Crystal	Space group	System	observed	Method	Remark	Result
Sr2Li2CTe	Pmn21	-	-	HSE06@PBE	-	calculated smallest direct gap 1.182 eV
Sn4Pd	Ccce	(001)-oriented surface, 6.5 Å film	-	PBE	-	E_vac − EF 4.14 eV
AgTiHf	I4mm	(100)-oriented surface, 6.1 Å film	-	PBEsol	-	average nearest-neighbor distance 2.779 Å; separation of the film's two opposite outermost atomic planes 4.518 Å; closest atom–atom distance 2.645 Å
zinc-blende gallium(III) antimonide	-	(110)-oriented surface, 12.8 Å film	-	LDA	-	average nearest-neighbor distance 2.614 Å; separation of the film's two opposite outermost atomic planes 11.27 Å; closest atom–atom distance 2.599 Å
Si2CGe	P3m1	point defect As_Ge, 1 in 9	-	r²SCAN	-	electronic density of states near the Fermi level (within about 0.4 eV) 0.178 states/eV per atom
GaInSeTe	R3m	-	-	LDA	-	enthalpy of formation -0.41 eV per atom
In5P3Sb2	Cm	neutral P vacancy (site 3 of 3), 30-atom cell, from the pure elements	-	PBEsol	doubtful	formation energy E_f 2.12 eV
PbZnCu2S4	I-4	(100)-oriented surface, 11.1 Å film	-	PBE	-	specific surface energy 0.47 J/m²
HfSTe	P3m1	point defect Bi_Te, 1 in 9	-	PBE+D3(BJ)	-	electronic density of states near the Fermi level (within about 0.4 eV) 0.286 states/eV per atom
thallium monoselenide (TlSe)	P63/mmc	(10-10)-oriented surface, 9.0 Å film	-	PBE	-	electronic density of states near the Fermi level (within about 0.2 eV) 0.543 states/eV per atom
chromous iodide (CrI2)	Cmc21	2D sheet, 2 layers	-	r2SCAN+rVV10	-	net spin moment 1.33 μB per atom
Ca6As3Br2Cl	P31m	-	-	PBE	doubtful	CBM effective mass 0.75 m_e
rutile (titanium(IV) oxide)	-	(100)-oriented surface, 11.6 Å film	TiO2 (P42/mnm): ionisation energy 8.2 eV ((110) face)	WC	-	ionization energy 7.64 eV
K2O	P-3	(0001) surface, 18.1 Å film	-	PBE	-	specific surface energy 0.11 J/m²
barium monotelluride (BaTe)	-	(110) surface slab, about 10 Å thick, with Sr for the outermost Ba	-	PBE0@PBE	-	electron affinity 2.10 eV
Sn3GeSi8	Cm	neutral Ge-on-Sn antisite (site 2 of 3), 36-atom cell	-	PBEsol	-	calculated gap between the highest occupied and lowest unoccupied levels 0.000 eV
Mn2Fe3	Fmmm	(001) surface, 9.9 Å film	-	r²SCAN	doubtful: it includes the strain energy of another functional's geometry	specific surface energy 2.73 J/m²
ordered Ge0.25Si0.75	P2/m	(001)-oriented surface, 13.5 Å film, hydrogen-capped	-	PBE	-	ionization energy 4.44 eV
Co2PtSi6	Immm	(001)-oriented surface, 5.8 Å film	-	PBE	-	calculated band gap Eg 0.00 eV
YTaO4	C2/m	-	YTaO4 (phase not stated): optical gap 5.2 eV (luminescence excitation spectrum)	HSEsol	-	calculated width of the largest electronic gap close to EF 5.191 eV; calculated gap between the highest occupied and lowest unoccupied levels 5.191 eV
NbTa3Bi2Ge4Sb2	I4mm	-	-	PBEsol	-	electronic density of states near the Fermi level (within about 0.4 eV) 0.304 states/eV per atom; E_mix (ref. BiNb2Ge2Sb and BiTa2Ge2Sb, both P4mm) -2.708 meV per atom
wurtzite-derived zinc silicon nitride	-	(100)-oriented surface, 10.5 Å film	-	PBEsol	-	average nearest-neighbor distance 1.764 Å; separation of the film's two opposite outermost atomic planes 8.985 Å; closest atom–atom distance 1.644 Å
Ga6N3AsP2	P31m	point defect Zn_Ga (next to 3 N), 16.7% Zn	-	LDA	doubtful	electronic density of states near the Fermi level (within about 0.4 eV) 0.118 states/eV per atom
AlGaIn2N4	I-4	neutral point defect v_Al, 32-atom cell	-	PBEsol	-	net μ_spin per cell 3 Bohr magnetons; highest spin magnetic moment among all atomic sites 0.444 Bohr magnetons